formula & space group & system & experimental value & theory & remark & result \\
\hline
SnNi$_{6}$Sb & P-6m2 & superlattice with a 1 + 1 repeat & - & r²SCAN-L & - & density of states within about 0.4 eV of the Fermi energy 0.783 states/eV per atom \\
MnWTi & I4mm & - & - & optB86b-vdW & - & enthalpy of formation -0.19 eV/atom \\
Ir$_{2}$CaSrO$_{6}$ & Amm2 & superlattice with a 1 + 1 repeat & - & SevenNet-l3i5 (machine-learned potential) & - & enthalpy of formation -1.65 eV/atom \\
Cr$_{4}$TiHf & F-43m & superlattice with a 1 + 1 repeat & - & PBEsol+DMFT & - & largest local d moment surviving at long times in the paramagnet 0.105 Bohr magnetons; largest unscreened (instantaneous) d-shell local moment 2.018 Bohr magnetons; quasiparticle mass renormalization 1.226 \\
HfZnO$_{3}$ & R3c & - & - & r2SCAN meta-GGA & - & hole effective mass (harmonic mean over directions) 2.885 m_e \\
Cu$_{4}$PbCaO$_{6}$ & Pmm2 & superlattice with a 1 + 1 repeat & - & HSE06 hybrid DFT & - & calculated band-gap energy 0.00 eV \\
HgGeBi$_{2}$ & I-42d & - & - & BLYP & - & calculated band-gap energy 0.00 eV \\
Ti$_{2}$PbBaS$_{6}$ & P4/mmm & superlattice with a 1 + 1 repeat & - & TM & doubtful: it includes the strain energy of another functional's geometry & enthalpy of formation -1.35 eV/atom \\
AuCu2 & Cmcm & - & - & BEEF-vdW & doubtful: it includes the strain energy of another functional's geometry & enthalpy of formation 0.00 eV/atom \\
CuAuCs$_{2}$Te$_{2}$ & C2/m & - & - & DD-r²SCANH & - & calculated band-gap energy 3.15 eV \\
Sb$_{2}$S$_{2}$Te & - & ultrathin sheet & - & rev-vdW-DF2 & - & enthalpy of formation -0.16 eV/atom \\
ZrHfCSe & P-6m2 & - & - & PET-OMAD-S (machine-learned potential) & - & enthalpy of formation -1.30 eV/atom \\
La2NiPtGe4 & C2/m & 2 + 2 superlattice & - & HSEsol & - & calculated band-gap energy 0.00 eV \\
MoW & P4/nmm & 2 + 2 superlattice & - & PBEsol+DMFT & doubtful: the result may have an error that comes from the set-up or the analysis & quasiparticle mass renormalization 1.052 \\
InTe & P63/mmc & - & InTe (I4/mcm): formation enthalpy -17.2 kcal/mol (298 K) & r2SCAN meta-GGA & - & enthalpy of formation -0.38 eV/atom \\
HfPd2Cu & P4/mmm & - & - & r²SCAN+rVV10 & - & density of states within about 0.4 eV of the Fermi energy 0.771 states/eV per atom \\
Al$_{5}$Ir & P4/mmm & - & - & v2-sregTM & - & density of states within about 0.4 eV of the Fermi energy 0.336 states/eV per atom \\
Ga$_{4}$Co$_{2}$Mg$_{2}$SrBa & P4/mmm & superlattice with a 1 + 1 repeat & - & MACE-MPA-0 (machine-learned potential) & - & enthalpy of formation -0.27 eV/atom \\
Mg$_{2}$C$_{3}$ & C2/m & - & - & r2SCAN meta-GGA & - & atomic volume 10.8 Å³ per atom \\
CuLiSr$_{2}$P$_{2}$ & Pmm2 & superlattice with a 2 + 2 repeat & - & HSE12 & - & Hill shear modulus 39.63 GPa; VRH-averaged elastic modulus E 96.04 GPa; Poisson's ratio (Hill) 0.212; v$_{L}$ (polycrystal) 5.241 km s⁻¹; transverse sound velocity v$_{t}$ of the polycrystalline aggregate 3.169 km s⁻¹; θ$_{D}$ from the mean sound velocity 374.6 K \\
Al$_{2}$PBi & R-3m & - & - & SevenNet-l3i5 (machine-learned potential) & - & enthalpy of formation -0.09 eV/atom \\
HgSnSe$_{2}$ & - & ultrathin sheet, bilayer, parallel stacking, Se over Sn & - & rVV10 & doubtful & IP 4.67 eV \\
Ag$_{2}$Au$_{8}$NbTa & P4/mmm & superlattice with a 2 + 2 repeat & - & r2SCAN meta-GGA & - & density of states within about 0.4 eV of the Fermi energy 0.441 states/eV per atom \\
TiZrLa$_{2}$SiGe & P222$_{1}$ & superlattice with a 1 + 1 repeat & - & r2SCAN meta-GGA & - & mass density 5.915 g/cc; ⟨d$_{NN}$⟩ 2.906 Å; cell length a 6.017 Å; lattice parameter b 8.026 Å; lattice parameter c 6.017 Å; average distance d$_{avg}$ from Si to the 4 nearest atoms 2.765 Å \\
GaCoMn$_{2}$ & F-43m & - & - & LAK & doubtful: the run may have ended in a false, metastable or unconverged electronic or spin state & R(589 nm) 44.16 %; 589 nm refractive index 2.563; Im(ñ) at 589 nm 2.380; 193 nm refractive index 1.545; Im(ñ) at 193 nm 1.800 \\
Ni$_{4}$Fe$_{2}$NbTa & P4/mmm & superlattice with a 1 + 1 repeat & - & DFT (PBEsol) & - & atomic volume 11.8 Å³ per atom \\
GaAlCu$_{2}$S$_{4}$ & I-4 & superlattice with a 1 + 1 repeat & - & PBEsol+D3(BJ) & - & median ħω of optical transitions 5.276 eV \\
galena (PbS) & Fm-3m & - & shear modulus 32.6 GPa (galena), Young's modulus 70.2 GPa (rock salt, ultrasonic sound velocity), C11 124 GPa, C12 28.9 GPa (galena, 298 K), C44 24.8 GPa (300 K), Poisson's ratio 0.276 (isotropic average of measured elastic constants) & PET-MAD-S 1.6 (machine-learned potential) & - & Hill shear modulus 27.54 GPa; VRH-averaged elastic modulus E 71.11 GPa; single-crystal elastic constant C11 130.8 GPa; single-crystal elastic constant C12 19.63 GPa; single-crystal elastic constant C44 16.49 GPa; Poisson's ratio (Hill) 0.291 \\
Ti3Ge & Cmcm & - & - & OFR2 & doubtful: it includes the strain energy of another functional's geometry & enthalpy of formation -0.43 eV/atom \\
RbScSe2 & R3m & - & - & HSE06 hybrid DFT & - & hole effective mass (harmonic mean over directions) 0.473 m_e \\
BaMg2Pt & Cmcm & - & - & r2SCAN meta-GGA & - & density of states within about 0.4 eV of the Fermi energy 0.522 states/eV per atom \\
HgCdTe$_{2}$ & P3m1 & superlattice with a 1 + 1 repeat & - & SCAN & - & atomic volume 34.3 Å³ per atom \\